Calculated properties

crystal; symmetry; system; theory; remark; result; experiment
D8m Si3V5; -; -; optB86b-vdW; -; volume per atom 12.9 Å3/atom; volume = 13.21 Å³/atom (diffraction)
half-Heusler CoSbZr; -; -; DFT-HSE06; -; "G (polycrystalline average) 90.5 GPa; isotropic Young's modulus 227 GPa; orientation-averaged Poisson's ratio 0.253; elastic tensor component C11 307 GPa; elastic tensor component C12 76.6 GPa; elastic tensor component C13 76.6 GPa"; Young's modulus = 207 GPa (sound velocities)
BiPS4; Ibca; on the r2SCAN+rVV10 structure; r²SCANh; -; computed smallest direct gap 2.33 eV; -
TbB2; P6/mmm; -; HSEsol; -; volume per atom 12.0 Å3/atom; volume = 12.20 Å³/atom (diffraction)
lawrencite (Cl2Fe); #166; -; BLYP; it relaxed far from the starting structure; formation energy from the elements -0.80 eV per atom; formation enthalpy = -342 kJ/mol (298 K)
spinel ZnGa2O4; Fd-3m; on the r2SCAN structure; DFT-HSE06; -; computed energy gap 4.38 eV; -
CrF2; P21/c; -; BEEF-vdW; -; computed energy gap 0.96 eV; -
delta-Er2S3; -; -; DFT-PBE; -; "unit-cell parameter a 10.113 Å; unit-cell edge length b 3.993 Å; c-axis length 17.552 Å; beta 98.61 deg"; -